Computed values

r2SCAN+D3(BJ) run on CdI2-type MgI2, isolated sheet, 2 layers finished: ionisation energy = 6.7 eV
r2SCAN+rVV10 run on 1T-SnSe2 (P-3m1), sheet, 1 layer finished: ionisation energy = 6.3 eV
DFT-LDA run on NbTa2C3 (P-6m2), O_C (next to 2 Nb and 3 Ta), 1 in 18 finished: DOS near EF (about ±0.4 eV) = 0.448 states/eV per atom
DFT (PBE) run on 9R-ZnS finished: mean atomic volume = 21 A^3/atom [measured: ZnS (16-layer polytype, P63mc): volume = 19.78 Å³/atom (diffraction)]
DFT (PBEsol) run on TiHfSrBaO6 (F-43m) (remark: doubtful) finished: harmonic mean of the directional hole effective masses = 1.188 mₑ
DFT (PBE) run on HgCdSeTe (R3m), Sb_Se, 1 in 7 (remark: doubtful: it includes the strain energy of another functional's geometry) finished: ΔE_sub = 1.2 eV
DFT (PBE) run on Al2Ga3P4As (Cm), neutral V_P (site 3 of 4), 30-atom cell, from the pure elements (remark: doubtful: it includes the strain energy of another functional's geometry) finished: formation enthalpy = 3.8 eV
DFT (PBEsol) run on MnP-type PdSi (Pnma) finished: formation energy per atom = -0.6 eV per atom [measured: formation enthalpy = -54 kJ/mol]